DFT results

When HfRuMoN3 in I4mm, tetragonal (at p = 16 GPa) is calculated with GGA-PBEsol, the volume change is -6.967 %.

We ran DFT-LDA on TaMoS4 in P-6m2, hexagonal ((0001) biaxial strain, ε = +1.5%) and found that its DOS within ~0.2 eV of EF is 0.385 states/eV per atom.

We ran HSE06@PBE on Si3C5 in P-43m, cubic ((001) biaxial strain, ε = -2.25%) and found that its theoretical smallest direct gap is 2.079 eV.

When HfW2CrN2 in P4mm, tetragonal is calculated with GGA-PBE, the DOS within ~0.2 eV of EF is 0.344 states/eV per atom.

When Ba2ZrTiO6 in Pmm2, orthorhombic (at p = 6 GPa) is calculated with GGA-PBEsol, the theoretical band gap Eg is 2.32 eV. Measurements on Ba2ZrTiO6 (alloy, Pm-3m) at ambient pressure find a band gap of 3.3 eV (diffuse reflectance).

When InAlAsSb in R3m, rhombohedral is calculated with GGA-PBEsol, the density ρ is 4.923 g/cm3, the nearest-neighbor distance averaged over all atoms is 2.611 Å, the lattice parameter a is 4.306 Å, the c-axis length is 21.33 Å and the mean distance between the indium site and the 4 closest atoms is 2.712 Å.

We ran r²SCAN+rVV10 on Sn4Si4C5Ge3 in P3m1, trigonal and found that its theoretical band gap Eg is 0.00 eV.

When Zr3Fe4Sb2 in P-62m, hexagonal is calculated with GGA-PBEsol, the V/N is 16.3 A^3/atom.

We ran r²SCAN on PbCdSSe in P3m1, trigonal (uniaxial strain ∥ [11-20]: +1%, transverse dimensions constant) and found that its nearest-neighbor distance averaged over all atoms is 2.857 Å, its minimum distance from S to its nearest neighbors is 2.750 Å and its longest center-to-vertex distance in the S coordination polyhedron is 3.077 Å.

We ran GGA-PBEsol on K5CuSb2 in R-3m (remark: doubtful) and found that its εs is 14.7.

We ran SevenNet-0 (machine-learned potential) on TaVN2 in P-6 (remark: without LO-TO splitting) and found that its ω_max(Γ) is 582 cm-1.

We ran GGA-PBEsol on Rb2HI in P4/mmm (at 1 GPa) and found that its V/N is 31.1 A^3/atom.